{"formula": "rhombohedral Al3Pd4Hf", "sg": "R-3m", "xc": "PET-OMAD-S (machine-learned potential)", "average volume per atom [Å³/atom]": 15.1}
{"formula": "cubic radium fluoride", "sg": "Fm-3m", "xc": "PET-MAD-S 1.6+D3(BJ) (machine-learned potential)", "average volume per atom [Å³/atom]": 22.3, "lab value": "volume = 21.52 Å³/atom (diffraction)"}
{"formula": "Ba2Sr8Mg", "sg": "C2/m", "xc": "PET-MAD-S 1.6 (machine-learned potential)", "average volume per atom [Å³/atom]": 53.9}
{"formula": "Heusler AlPd2Ti", "sg": "Fm-3m", "xc": "DFT (r2SCAN)", "average volume per atom [Å³/atom]": 15.0}
{"formula": "AlSb", "sg": "P63/mmc", "xc": "OFR2", "average volume per atom [Å³/atom]": 23.1, "lab value": "AlSb (F-43m): volume = 28.86 Å³/atom (diffraction)"}
{"formula": "Au2SnBi", "sg": "P-6m2", "xc": "DFT-PBEsol", "average volume per atom [Å³/atom]": 23.9}
{"formula": "orthorhombic Cd3Mg2Se2Te3", "sg": "F222", "xc": "SevenNet-0 (machine-learned potential)", "average volume per atom [Å³/atom]": 32.9}
{"formula": "trigonal Mo2Ti", "sg": "P-3m1", "xc": "DFT-PBEsol", "average volume per atom [Å³/atom]": 15.3}
{"formula": "orthorhombic Zn2Ca2SrBaN4", "sg": "Amm2", "xc": "SevenNet-0 (machine-learned potential)", "average volume per atom [Å³/atom]": 19.1}
{"formula": "tetragonal Ga3TlS4", "sg": "I422", "xc": "DFT-PBEsol", "average volume per atom [Å³/atom]": 21.5}
{"formula": "Ca2MgS3", "sg": "Immm", "xc": "DFT (r2SCAN)", "average volume per atom [Å³/atom]": 21.3}
{"formula": "Y3Ge4", "sg": "Cmcm", "xc": "SG4", "average volume per atom [Å³/atom]": 21.4}
{"formula": "tetragonal rubidium calcium chloride", "sg": "P4/mbm", "xc": "DFT (r2SCAN)", "average volume per atom [Å³/atom]": 30.2}
{"formula": "orthorhombic Al2W", "sg": "Fmmm", "xc": "r2SCAN+SOC", "average volume per atom [Å³/atom]": 15.2}
{"formula": "orthorhombic PdLa3", "sg": "Cmcm", "xc": "DFT-PBEsol", "average volume per atom [Å³/atom]": 29.3}
{"formula": "W6Si3C2N", "sg": "P2", "xc": "hybrid DFT (HSE06)", "average volume per atom [Å³/atom]": 12.9}
{"formula": "orthorhombic In3AlRu4Mg8", "sg": "Imm2", "xc": "DFT (r2SCAN)", "average volume per atom [Å³/atom]": 18.8}
{"formula": "tetragonal Pd3Ni3Pt2Ge4Si4", "sg": "I4mm", "xc": "DFT-PBEsol", "average volume per atom [Å³/atom]": 13.9}
{"formula": "trigonal Al2Ta3ZrC2", "sg": "P3m1", "xc": "DFT (r2SCAN)", "average volume per atom [Å³/atom]": 14.9}
{"formula": "triclinic Mo3TaTi4C6", "sg": "P1", "xc": "hybrid DFT (HSE06)", "average volume per atom [Å³/atom]": 11.4}
{"formula": "Sc3Ir2Zn", "sg": "P4/mmm", "xc": "DFT-PBEsol", "average volume per atom [Å³/atom]": 16.8}
{"formula": "monoclinic TiZr3B2", "sg": "Cm", "xc": "HISS", "average volume per atom [Å³/atom]": 15.9}
{"formula": "tetragonal In2NiSc3", "sg": "P4/mmm", "xc": "DFT (r2SCAN)", "average volume per atom [Å³/atom]": 20.2}
{"formula": "monoclinic CuSrBaSi2O7", "sg": "P2_1", "xc": "DFT (r2SCAN)", "average volume per atom [Å³/atom]": 14.5}
{"formula": "orthorhombic astatine", "sg": "Cmce", "xc": "r2SCAN+D3(BJ)-ATM", "average volume per atom [Å³/atom]": 45.9}
{"formula": "triclinic La4SrBa3N4Se4", "sg": "P1", "xc": "DFT-PBEsol", "average volume per atom [Å³/atom]": 28.6}
{"formula": "tetragonal silicon carbide", "sg": "P4_2/mnm", "xc": "DFT-PBEsol", "average volume per atom [Å³/atom]": 10.8, "lab value": "SiC (R3m): volume = 10.33 Å³/atom (diffraction)"}
{"formula": "hexagonal VYN2", "sg": "P6_3/mmc", "xc": "DFT (r2SCAN)", "average volume per atom [Å³/atom]": 11.1}
{"formula": "triclinic Sn2Al2Si2O11", "sg": "P-1", "xc": "SevenNet-l3i5+D3(BJ) (machine-learned potential)", "average volume per atom [Å³/atom]": 14.4}
{"formula": "cubic GaAlZn2Ti12", "sg": "Fm-3", "xc": "DFT-PBEsol", "average volume per atom [Å³/atom]": 15.7}
{"formula": "Ca6Cu2PdAu3", "sg": "Cmmm", "xc": "DFT-PBEsol", "average volume per atom [Å³/atom]": 22.0}
{"formula": "Rb2MgFeH6", "sg": "P-3m1", "xc": "DFT-PBEsol", "average volume per atom [Å³/atom]": 14.7}